Calculated properties

* NiAs-type TiSe, Cd atom occupying a Ti lattice site, 1 out of 18: SOGGA11 D(E) averaged from about 0.4 eV below to about 0.4 eV above EF 0.783 states/eV per atom
* brannerite-type UTi2O6, Sc atom occupying a Ti lattice site, 1 out of 8: PBEsol (remark: doubtful) D(E) averaged from about 0.4 eV below to about 0.4 eV above EF 0.743 states/eV per atom, spin polarisation in the vicinity of the Fermi level 77.42 %
* NiAl3 in #62, Ag atom occupying a Ni lattice site, 1 out of 8: PBEsol D(E) averaged from about 0.4 eV below to about 0.4 eV above EF 0.288 states/eV per atom
* TaNbRu4Co2 in #123: r²SCAN+rVV10 D(E) averaged from about 0.4 eV below to about 0.4 eV above EF 1.004 states/eV per atom
* BaNiPdP4 in I-4m2: r2SCAN (remark: doubtful: the k-mesh, or the interpolation on it, may be too coarse) D(E) averaged from about 0.4 eV below to about 0.4 eV above EF 0.337 states/eV per atom
* Nb12Al3Sn in #47, neutral vacancy on the Al sublattice (site 1 of 2), 32-atom simulation cell: PBEsol D(E) averaged from about 0.4 eV below to about 0.4 eV above EF 1.203 states/eV per atom
* BaMnPF in P4/nmm: SOGGA11 D(E) averaged from about 0.4 eV below to about 0.4 eV above EF 0.622 states/eV per atom, spin polarisation in the vicinity of the Fermi level -53.00 %, max. atomic spin moment ms 1.221 μB
* Ti4N3 in Cmmm, neutral Ti vacancy (4-fold site), 28-atom cell: HSE06 D(E) averaged from about 0.4 eV below to about 0.4 eV above EF 0.294 states/eV per atom
* ScRuFe2C in #123, neutral vacancy on the Ru sublattice, 30-atom simulation cell: PBEsol D(E) averaged from about 0.4 eV below to about 0.4 eV above EF 0.967 states/eV per atom, spin polarisation in the vicinity of the Fermi level -37.09 %, cell spin magnetic moment 8.312 μB, max. atomic spin moment ms 0.971 μB
* Sr2Pd3P3 in #71, Ca atom occupying a Sr lattice site (next to 6 P and 8 Pd), with 25% calcium: PBEsol D(E) averaged from about 0.4 eV below to about 0.4 eV above EF 0.369 states/eV per atom
* La4HfAs5 in #79: HSE06 D(E) averaged from about 0.4 eV below to about 0.4 eV above EF 0.205 states/eV per atom
* Ca3Pd2Ag in #123, Cu atom occupying an Ag lattice site, 1 out of 4: r²SCAN+SOC D(E) averaged from about 0.4 eV below to about 0.4 eV above EF 0.379 states/eV per atom
* MgTiFe4 in #216, neutral vacancy on the Fe sublattice, 24-atom simulation cell: PBEsol (remark: doubtful) D(E) averaged from about 0.4 eV below to about 0.4 eV above EF 0.954 states/eV per atom, spin polarisation in the vicinity of the Fermi level -3.41 %, cell spin magnetic moment 17.93 μB, max. atomic spin moment ms 1.584 μB
* HfZr2Cu in #123, neutral Zr self-interstitial, 32-atom simulation cell: r²SCAN+SOC D(E) averaged from about 0.4 eV below to about 0.4 eV above EF 0.940 states/eV per atom
* Mo2RhPt in #123, neutral Pt-on-Rh antisite, 32-atom simulation cell: HISS D(E) averaged from about 0.4 eV below to about 0.4 eV above EF 0.458 states/eV per atom
* Ti3Hf2C2N3 in #166, neutral H interstitial, 40-atom simulation cell: HSE06 D(E) averaged from about 0.4 eV below to about 0.4 eV above EF 0.252 states/eV per atom
* Hf2MnFeIr2Al2 in #115: r2SCAN D(E) averaged from about 0.4 eV below to about 0.4 eV above EF 0.500 states/eV per atom, spin polarisation in the vicinity of the Fermi level 9.45 %, max. atomic spin moment ms 3.886 μB
* Rh2Co5 in #166, Ir atom occupying a Co lattice site (site 1 of 3), with 20% iridium: vdW-DF-C09 D(E) averaged from about 0.4 eV below to about 0.4 eV above EF 1.320 states/eV per atom, spin polarisation in the vicinity of the Fermi level -23.06 %, cell spin magnetic moment 7.135 μB, max. atomic spin moment ms 1.712 μB
* monoclinic V6C5 in #12, neutral vacancy on the C sublattice (site 3 of 3), 33-atom simulation cell: PBEsol D(E) averaged from about 0.4 eV below to about 0.4 eV above EF 0.530 states/eV per atom
* Co8Mn3AlGa4 in Pm-3m: HSE06 D(E) averaged from about 0.4 eV below to about 0.4 eV above EF 0.506 states/eV per atom, spin polarisation in the vicinity of the Fermi level -54.53 %, max. atomic spin moment ms 3.647 μB
* TiGaAl in #141, Mn atom occupying a Ti lattice site, 1 out of 8: HISS D(E) averaged from about 0.4 eV below to about 0.4 eV above EF 0.286 states/eV per atom, spin polarisation in the vicinity of the Fermi level -0.93 %, cell spin magnetic moment 3.817 μB, max. atomic spin moment ms 4.123 μB
* Co3Si in #140, Zn atom occupying a Si lattice site, 1 out of 8: HISS (remark: doubtful: the cells may be in different spin or electronic states, so their differences needn't come from the stated change) D(E) averaged from about 0.4 eV below to about 0.4 eV above EF 0.155 states/eV per atom, spin polarisation in the vicinity of the Fermi level 36.23 %, cell spin magnetic moment 37.84 μB, max. atomic spin moment ms 1.739 μB
* Ca5Bi3 in #193, neutral Ca-on-Bi antisite, 32-atom simulation cell: HSE12s D(E) averaged from about 0.4 eV below to about 0.4 eV above EF 0.290 states/eV per atom
* Fe2AlB2 MAB phase: HSE06 D(E) averaged from about 0.4 eV below to about 0.4 eV above EF 0.188 states/eV per atom, spin polarisation in the vicinity of the Fermi level -18.25 %, max. atomic spin moment ms 1.818 μB; vs observed: ordered moment = 1.22 μB (for Fe, 5 K, SQUID saturation magnetization per Fe atom)
* SrBiAs in #63, neutral As-on-Bi antisite, 30-atom simulation cell: HSE06 (remark: doubtful: the cells may differ in a second way, such as a distortion that only some of them made, so their differences needn't come from the stated change) D(E) averaged from about 0.4 eV below to about 0.4 eV above EF 0.295 states/eV per atom
* LaPtSi2 in Cmcm, neutral La vacancy, 32-atom cell: HSE06 D(E) averaged from about 0.4 eV below to about 0.4 eV above EF 0.329 states/eV per atom
* SrLaRu2Si2 in #99, neutral vacancy on the Si sublattice (site 2 of 2), 24-atom simulation cell: PBEsol D(E) averaged from about 0.4 eV below to about 0.4 eV above EF 0.643 states/eV per atom
* ordered Ge2.5Si2.5C in #1, neutral Li interstitial, 48-atom simulation cell: GFN1-xTB (tight binding) D(E) averaged from about 0.4 eV below to about 0.4 eV above EF 0.159 states/eV per atom
* HfTaNbC3 in #99, neutral vacancy on the C sublattice (next to 1 Hf, 4 Nb and 1 Ta), 48-atom simulation cell: r2SCAN D(E) averaged from about 0.4 eV below to about 0.4 eV above EF 0.284 states/eV per atom
* La2Ir3PdAl4 in #115, neutral Al self-interstitial, 40-atom simulation cell: r²SCAN+SOC D(E) averaged from about 0.4 eV below to about 0.4 eV above EF 0.571 states/eV per atom
* Ca2La4As3N2 in I4/mmm: r2SCAN D(E) averaged from about 0.4 eV below to about 0.4 eV above EF 0.225 states/eV per atom
* SnSTe in #109, I atom occupying a Te lattice site, 1 out of 8: HSE06 D(E) averaged from about 0.4 eV below to about 0.4 eV above EF 0.209 states/eV per atom